Calculated properties

[SevenNet-0 (machine-learned potential)] TiKRbCl6 in F-43m, Sb_Ti, 1 in every 4 substituted: substitution energy E_sub = 4.22 eV
[DFT (LDA)] Ni3CoZrHfSi4 in P2 (remark: doubtful: it includes the strain energy of another functional's geometry): mixing energy relative to Hf2CoNi3Si4 and Zr2CoNi3Si4 in the C222 structure = 0.467 meV per atom
[PET-OMat-S (machine-learned potential)] Mo2W3Nb2 in C2/m: G_VRH = 94.96 GPa, Hill Young's modulus EH = 252.4 GPa, Voigt-Reuss-Hill Poisson ratio ν_VRH = 0.329, polycrystalline P-wave velocity = 5.295 km/s, polycrystalline shear wave velocity = 2.672 km/s, elastic Debye temperature θD = 349.9 K
[DFT (r2SCAN)] ZnO, (100)-oriented slab, approx. thickness 11 Å, Cd instead of the outermost Zn: computed lowest direct bandgap = 0.996 eV
[DFT-PBEsol] ordered Ge0.25Si0.75 in P3m1, (11-20) slab, slab thickness 7.7 Å, H-passivated: surface energy referenced to the bulk and molecular H2 = 0.223 J m⁻²
[HSE06@PBE] Al2AsSb in R3m, (11-20) surface, 8.5 Å film: ionisation energy = 5.37 eV
[r²SCAN+D3(BJ)] SnGeS4 in I41/a, sheet, 3 layers: cleavage energy = 0.30 J m⁻²
[DFT-PBEsol] CsCd4As3 in R-3m, (11-20) surface, 6.7 Å film: vacuum work function = 4.11 eV
[DFT-PBEsol] MnCoSn2 in Fm-3m, (110) surface, 8.9 Å film (remark: not the ground state): net magnetic moment μ = 1.01 μB per atom
[HSE06@PBE] ordered In0.5Ga0.5Te, Zn_Ga in a sheet, 1 in every 9 substituted (remark: doubtful): net spin magnetisation per cell = 0.988 Bohr magnetons
[DFT (LDA)] r-BN in R3m: formation enthalpy = -1.53 eV atom⁻¹ [experimental value: formation enthalpy = -247.6 kJ/mol (r-BN (rhombohedral), 298 K, derived from measured w-BN to r-BN transformation enthalpy, transformation enthalpy calorimetry)]
[DFT-PBEsol] ordered In0.5Al0.5N in R3m, (11-20) slab, 8.3 Å thick layer: electron affinity = 4.36 eV
[DFT-PBEsol] ordered HgS0.5Se0.5 in P3m1: unit cell dimension a = 4.254 Å, cell parameter along the c axis = 6.963 Å, mass density = 7.794 g/cm^3, mean nearest-neighbor separation = 2.580 Å, minimum distance between any two atoms = 2.553 Å
[MACE-MPA-0 (machine-learned potential)] Zn2CdCaO4 in Amm2: bulk modulus B = 93 GPa
[optB88-vdW] MoTaTe4 in P-6m2, Va_Ta[0], 24 atoms per supercell, pure elements as reference (remark: doubtful: it includes the strain energy of another functional's geometry): formation energy E_f = 1.71 eV
[DFT-PBEsol] ScBS3 in I-4m2, Si_B, 1 in every 5 substituted: unit cell dimension a = 3.414 Å, cell parameter along the c axis = 14.91 Å, avg. dopant–NN distance (4 neighbors) = 2.208 Å, relative variation of the volume per atom = 2.589 %
[DFT-PBE] K2Te in Fm-3m: total (electronic + ionic) dielectric constant = 6.2
[WC] NiCoBa2O5 in P4/mmm: N(E) within ~0.4 eV of EF = 0.712 states/eV per atom, degree of spin polarisation around EF = -76.43 %, maximum site-projected spin moment = 2.388 Bohr magnetons
[SevenNet-0 (machine-learned potential)] rocksalt TaC: volume = 11.3 Å³/atom [experimental value: volume = 11.04 Å³/atom (diffraction)]
[MACE-MPA-0 (machine-learned potential)] CuAgCeGe2 in I-4m2, (100) slab, 4.2 Å thick layer: surface energy γ = 1.03 J m⁻²
[DFT-PBEsol] ordered NiSe0.5S0.5 in P3m1, Te_S, 1 in every 9 substituted: N(E) within ~0.4 eV of EF = 0.694 states/eV per atom
[MEAM (force field)] Cu2Ni in Fm-3m: volume = 13.6 Å³/atom
[rev-vdW-DF2] ordered MoS0.75Se1.25 in P3m1: computed widest band gap in the vicinity of the Fermi level = 0.312 eV, computed energy gap between occupied and unoccupied states = 0.312 eV
[DFT (LDA)] HfZrSe4 in C2/m, sheet, 2 layers: ionisation energy = 5.75 eV
[DFT-PBE] AlLaO3 in I4/mcm: ε∞ (isotropic average) = 4.716, mean long-wavelength refractive index = 2.172, linear birefringence (e-ray index minus o-ray index) = 0.035 [experimental value: AlLaO3 (phase not stated): electronic permittivity = 4, refractive index = 4.98 (at 299792 nm, at 1 THz)]
[HSE03] Sc2YN3 in P2/m: computed widest band gap in the vicinity of the Fermi level = 0.683 eV, computed energy gap between occupied and unoccupied states = 0.683 eV
[DFT-PBE] NbN, (10-10)-oriented slab, around 8 Å in thickness: N(E) within ~0.2 eV of EF = 0.471 states/eV per atom
[DFT (r2SCAN)] rutile TiO2, (110) slab, 13.0 Å thick layer: ionisation energy = 7.71 eV [experimental value: ionisation energy = 7.67 eV (single crystal, (110) face, UPS work function plus XPS valence-band edge)]
[DFT-PBEsol] PbSn2GeSi4O16 in Cm: formation enthalpy = -2.05 eV atom⁻¹
[DFT-PBE] ordered Na0.75Li0.25C in Pmm2: highest zone-center phonon frequency of the computed cell = 1881 cm⁻¹
[DFT-PBEsol] Sb3As4P in R3m: computed bandgap energy = 0.00 eV
[DFT-PBE] CrB-type VB, (001) slab, 10.4 Å thick layer: vacuum work function = 3.96 eV